DFT results

## Nb$_2$CS MAX phase
DFT (r2SCAN) results
net magnetic moment μ: 0.00 μB per atom

## Na6TeO6 (space group P21/c)
DFT (r2SCAN) results
net magnetic moment μ: 0.00 μB per atom

## triclinic Fe$_2$Co$_{13}$ (space group #2)
r2SCAN+DMFT at 600 K with a fixed double counting, paramagnetic results
E$_g$ (DMFT, paramagnetic): 0.0 eV
maximum DMFT instantaneous local moment √⟨m_z²⟩: 2.29 Bohr magnetons
largest dynamically screened local magnetic moment along a single axis in the paramagnetic phase (DMFT): 1.56 Bohr magnetons

## SiSe (space group Pnma)
r2SCAN+rVV10 results
heat of formation: 0.03 eV/atom

## monoclinic Y$_2$IrCu (space group #11)
DFT (r2SCAN) results
computed energy band gap: 0.00 eV

## rhombohedral Na$_2$ZrTeO$_6$ (space group #148)
DFT (r2SCAN) results
average volume per atom: 12.0 Å3/atom

## HT-clinoenstatite MgSiO$_3$
diffusion Monte Carlo on cohesion (with LDA's fixed nodes, against r2SCAN) results
diffusion Monte Carlo correction to the cohesive energy: -0.01 eV/atom

## orthorhombic NaAgAs (space group #44)
DFT (r2SCAN) results
net magnetic moment μ: 0.00 μB per atom

## rutile SnO2 (space group P42/mnm)
hybrid DFT (HSE06) results
computed lowest direct bandgap: 2.84 eV
experimental value: band gap 3.5 eV (n-type electrode)

## hexagonal Li$_3$V$_2$Sb$_4$ (space group #194)
DFT (r2SCAN) results
heat of formation: -0.35 eV/atom

## monoclinic ScNi$_3$Si$_2$ (space group #12)
DFT (r2SCAN) results
theoretical density: 5.90 g/cc
energy above the convex hull of competing phases: 7 meV/atom
cohesive energy (E$_{coh}$): 5.31 eV/atom
Fermi-level density of states: 0.50 per eV per atom

## tetragonal BeCdGe$_2$As$_4$ (space group #82)
DD-RSH-CAM with spin-orbit coupling results
offset of the lowest direct gap above the band gap calculated with DD-RSH-CAM: 0.15 eV

## orthorhombic C$_6$H$_7$O$_2$N$_3$ (space group #19)
G0W0@r2SCAN results
computed minimum direct gap minus fundamental gap from G0W0, excluding exciton binding: 0.37 eV

## monoclinic Sr$_3$CuRhO$_6$ (space group #15)
PBEsol+DMFT at 600 K, paramagnetic results
DMFT instantaneous local magnetic moment: 1.398 Bohr magnetons
local magnetic moment at long times in dynamical mean-field theory: 0.81 Bohr magnetons

## orthorhombic TaFeP (space group #62)
DFT (r2SCAN) results
net magnetic moment μ: 0.00 μB per atom

## orthorhombic BaMg$_2$O$_3$ (space group #71)
DFT (r2SCAN) results
average volume per atom: 13.2 Å3/atom

## Ga8O5(BO4)(BO3)3 (space group Cm)
DFT (r2SCAN) results
optical dielectric constant calculated with r2SCAN: 3.00

## Ce2Mn3Cu9As7 (space group P-6)
DFT (r2SCAN) results
average volume per atom: 16.1 Å3/atom
experimental value: volume 16.21 Å³/atom (173 K, diffraction)

## orthorhombic LaPdAu (space group #63)
DFT (r2SCAN) results
theoretical density: 10.63 g/cc
energy above the convex hull of competing phases: 40 meV/atom
cohesive energy (E$_{coh}$): 4.67 eV/atom
Fermi-level density of states: 0.43 per eV per atom

## anilite (Cu$_7$S$_4$)
r2SCAN+rVV10 results
average volume per atom: 15.0 Å3/atom
experimental value: volume 15.48 Å³/atom (diffraction)

## monoclinic HfZr$_3$Se$_6$ (space group #12), (131)-oriented surface
DFT (r2SCAN) results
surface energy: 0.55 J m⁻²

## monoclinic Ca$_3$Si$_2$As$_4$ (space group #14)
diffusion Monte Carlo on cohesion (with LDA's fixed nodes, against r2SCAN) results
diffusion Monte Carlo correction to the cohesive energy: -0.11 eV/atom

## tetragonal Mn$_3$Al$_5$ (space group #139), (114)-oriented surface
DFT (r2SCAN) results
surface energy: 1.32 J m⁻²

## tetragonal Li$_3$RhAl$_4$ (space group #139)
the RPA on the bulk modulus (on r2SCAN's orbitals) results
B$_{RPA}$: 79 GPa